Calculated properties

Formula, Space group, Case, Method, Remark, Workfunction [eV], experimental value
V2MoReS8, -, 2D form, GGA-PBE, -, 5.76, -
HfVSi, P4/nmm, "(100)-oriented surface, film 5.4 angstroms in thickness", r²SCAN, -, 4.19, -
ZrAgGe, I4/mmm, "(001)-oriented surface, film 14.3 angstroms in thickness", GGA-PBE, -, 3.55, -
body-centered cubic Au, -, "(110)-oriented surface, film 4.6 angstroms in thickness", optB88-vdW, -, 5.53, "Au (fcc, Fm-3m): work function 5.37 eV ((110) face)"
FeSi-type PtAl, -, "(001)-oriented surface, film 9.8 angstroms in thickness", WC, -, 4.62, -
GeC, Imm2, "2D form, 1L nanosheet", rev-vdW-DF2, doubtful, 5.22, -
AgPdAl2, Fm-3m, "(110)-oriented surface, film 11.1 angstroms in thickness", GGA-PBE, -, 4.55, -
Si4C, I-4m2, "(100)-oriented surface, film 5.3 angstroms in thickness", LDA, "doubtful: the cells may differ in a second way, such as a distortion that only some of them made, so their differences needn't come from the stated change", 5.24, -
VS, Pnma, "(001) surface, 5.7 Å film", GGA-PBEsol, -, 4.53, -
hcp Hf, -, "(10-10)-oriented surface, film 10.9 angstroms in thickness", GGA-PBEsol, -, 3.98, "Hf (P63/mmc): work function 3.9 eV (commercially pure, 0.2-3% Zr)"
ScInN2, R-3m, "(11-20)-oriented surface, film 8.2 angstroms in thickness", GGA-PBE, -, 4.14, -
GaTaTe4, P2/m, "2D form, thickness of 3 layers", LDA, -, 5.10, -
Ru, -, "slab model of the (0001) surface, approx. thickness 9 Å, Pt instead of the outermost Ru", GGA-PBE, -, 5.41, -
CoFe, P-6m2, "(11-20)-oriented surface, film 6.1 angstroms in thickness", GGA-PBE, doubtful, 4.46, -
NbVC, P3m1, "(11-20)-oriented surface, film 4.5 angstroms in thickness", LDA, -, 3.44, -
Ge2BiSbTe5, Cm, "(010)-oriented surface, film 9.1 angstroms in thickness", GGA-PBE, -, 4.62, -
NbSe2, P63/mmc, "2D form, 1L nanosheet", RPBE, -, 5.43, NbSe2 (P63/mmc): work function 5.9 eV
WTiO4, Pmn21, "(100)-oriented surface, film 8.5 angstroms in thickness", r²SCAN, -, 3.36, -
LaCd, -, "slab model of the (110) surface, thickness t ≈ 11 Å", GGA-PBEsol, -, 2.97, -
In2Ga, Fmmm, "(010)-oriented surface, film 11.9 angstroms in thickness", GGA-PBEsol, -, 3.98, -
HfWO4, P4/mmm, "(101)-oriented surface, film 5.8 angstroms in thickness", GGA-PBE, -, 3.82, -
B33 ZrNi, Cmcm, "(001)-oriented surface, film 10.0 angstroms in thickness", GGA-PBE, -, 3.88, -
RuCo4, C2/m, "(001)-oriented surface, film 5.3 angstroms in thickness", r²SCAN, doubtful, 4.34, -
InGaS2, -, "Ge substituting for Ga in a sheet, 11.1% Ge", r²SCAN, doubtful, 5.08, -